Computed values

formula, symmetry, case, theory, remark, result, observed
Ba1 Mn1 O3, "P63mc, #186", -, GGA-PBEsol, -, formation energy from the elements -2.4 eV per atom, -
natrotantite (Na2Ta4O11), -, single point on the r2SCAN geometry, r2SCANh, -, theoretical direct gap E_g^dir 4.96 eV, "smallest direct gap = 4.5 eV (powder, UV-vis diffuse reflectance)"
Cs2Hg3I8, Cm, -, r2SCAN+rVV10, -, formation energy from the elements -0.8 eV per atom, -
chalcopyrite LiInTe2, "I-42d, #122", -, HSE, -, lattice parameter along the a axis 6.469 Å; c lattice constant 12.667 Å, "a = 6.398, c = 12.46 Å (chalcopyrite)"
LaB6, Pm-3m, -, revTPSS, -, formation energy from the elements -0.6 eV per atom, "formation enthalpy = -400.4 kJ/mol (298 K, solution calorimetry in Pt)"
Ni1 O1, "Fm-3m, #225", -, r2SCANh, -, isotropic modulus of rigidity 110 GPa; Young's modulus (isotropic average) 283 GPa; orientation-averaged Poisson's ratio 0.287; C11 412 GPa; C12 126 GPa; C13 126 GPa, "shear modulus = 84 GPa (298 K, fully dense), Young's modulus = 220 GPa (298 K, fully dense), Poisson's ratio = 0.28 (single crystal, 298 K), C11 = 270 GPa, C12 = 125 GPa"
AlB2-type LuB2, -, -, rVV10, -, V/N 11 Å³/atom, volume = 11.26 Å³/atom (diffraction)
NaCl-type YbTe, -, -, r²SCAN, -, formation energy from the elements -1.8 eV per atom, -
Hg3 S4 Tl2, "C2/c, #15", -, BEEF-vdW, it relaxed far from the starting structure, formation energy from the elements -0.2 eV per atom, -
MgFe2O4, Imma, -, HSEsol, -, V/N 10 Å³/atom, MgFe2O4 (P4122): volume = 9.98 Å³/atom (diffraction)
Cs1 Lu7 S11, "Cmce, #64", -, revPBE+D3, -, lattice parameter along the a axis 15.051 Å; lattice parameter b 13.240 Å; c lattice constant 18.603 Å, "a = 15.228, b = 13.357, c = 18.777 Å (293 K, diffraction, on the paper's own axes)"
Ni3TeO6, R3, -, r2SCANh, -, Θ_D 571 K, -